We ran r2SCAN on Hf$_{4}$SnC$_{2}$Sb (P-6m2, hexagonal) and found that its shear modulus is 73.5 GPa, its Young's modulus is 189 GPa, its Poisson ratio is 0.29, its density is 11.7 g/cm³, its hydrostatic bulk modulus is 149 GPa and its universal anisotropy index is 0.56. When Dy$_{3}$FeGaS$_{7}$ (P6$_{3}$, hexagonal) is calculated with r2SCAN, the shear modulus is 34.8 GPa, the Young's modulus is 89.1 GPa, the Poisson ratio is 0.28, the density is 5.68 g/cm³, the hydrostatic bulk modulus is 67.6 GPa and the universal anisotropy index is 0.02. We ran r2SCAN on W$_{2}$Zn$_{9}$Ga$_{3}$ (P-3m1, trigonal) and found that its shear modulus is 61.4 GPa, its Young's modulus is 157 GPa, its Poisson ratio is 0.28, its density is 8.76 g/cm³, its hydrostatic bulk modulus is 121 GPa and its universal anisotropy index is 0.16. When SrScGa$_{4}$ (P6/mmm, hexagonal) is calculated with r2SCAN, the shear modulus is 44.6 GPa, the Young's modulus is 108 GPa, the Poisson ratio is 0.21, the density is 5.21 g/cm³, the hydrostatic bulk modulus is 60.5 GPa and the universal anisotropy index is 0.40. When YMnIrSi$_{2}$ (I-4m2, tetragonal) is calculated with r2SCAN, the shear modulus is 91.4 GPa, the Young's modulus is 228 GPa, the Poisson ratio is 0.25, the density is 7.98 g/cm³, the hydrostatic bulk modulus is 149 GPa and the universal anisotropy index is 0.05. When TiAgIn$_{2}$ (P4/mmm, tetragonal) is calculated with r2SCAN, the shear modulus is 39.2 GPa, the Young's modulus is 103 GPa, the Poisson ratio is 0.31, the density is 8.27 g/cm³, the hydrostatic bulk modulus is 91.0 GPa and the universal anisotropy index is 0.56. When La$_{2}$Rh$_{3}$PdIn$_{2}$ (P3m1, trigonal) is calculated with r2SCAN, the shear modulus is 27.9 GPa, the Young's modulus is 74.8 GPa, the Poisson ratio is 0.34, the density is 9.00 g/cm³, the hydrostatic bulk modulus is 77.7 GPa and the universal anisotropy index is 0.10. When Y$_{2}$O$_{3}$ (yttria) (P2$_{1}$/m, monoclinic) is calculated with r2SCAN, the shear modulus is 51.4 GPa, the Young's modulus is 138 GPa, the Poisson ratio is 0.35, the density is 5.47 g/cm³, the hydrostatic bulk modulus is 150 GPa and the universal anisotropy index is 4.3. When Y2O3 (Ia-3) is measured, the shear modulus is 66.3 GPa (single crystal, 295 K, Brillouin spectroscopy) and the bulk modulus is 145 GPa. When Y2O3 (cubic, Ia-3) is measured, the Young's modulus is 173 GPa, the Poisson's ratio is 0.3 (293 to 1273 K) and the density is 5.03 g/cm³ (theoretical density).